Computed values

r2SCAN+rVV10 run on Cd5Te4Cl2 [P42/nmc] finished: ΔEf = -0.74 eV atom⁻¹
r²SCAN run on LiMoO3 [Im-3] finished: ΔEf = -2.18 eV atom⁻¹
r²SCAN run on Nd2TiS5 [Pbam] finished: ΔEf = -2.01 eV atom⁻¹
r²SCAN run on Ru2Ir7C [P-6m2] finished: ΔEf = 0.09 eV atom⁻¹
r²SCAN run on Ti3GaB2 [R3m] finished: ΔEf = -0.67 eV atom⁻¹
r2SCAN+rVV10 run on KAg2P [Fddd] finished: ΔEf = -0.10 eV atom⁻¹
r²SCAN run on CsPt4P2 [Cmmm] finished: ΔEf = -0.56 eV atom⁻¹
r2SCAN+rVV10 run on CaBeGe [P-6m2] finished: ΔEf = -0.49 eV atom⁻¹
PBE run on HfSe [P-6m2] finished: ΔEf = -1.16 eV atom⁻¹
r2SCAN+rVV10 run on LiSbS2 [Cc] finished: ΔEf = -0.76 eV atom⁻¹
r²SCAN run on Li5Ba2Cu4 [R3m] finished: ΔEf = 0.00 eV atom⁻¹
vdW-DF3-opt2 run on Li3Ag2H3 [I4/mmm] finished: ΔEf = -0.30 eV atom⁻¹
r2SCAN+rVV10 run on BaCu [P63/mmc] finished: ΔEf = -0.02 eV atom⁻¹
optB86b-vdW run on SbSBr [Pnma] finished: ΔEf = -0.49 eV atom⁻¹
r2SCAN+rVV10 run on Rb2Hg3PbBi4 [P4mm] finished: ΔEf = -0.18 eV atom⁻¹
r²SCAN run on NaOCN [R3m] finished: ΔEf = -1.05 eV atom⁻¹; vs observed: formation enthalpy = -405 kJ/mol, or -1.05 eV/atom (298.15 K, critically evaluated thermochemical data)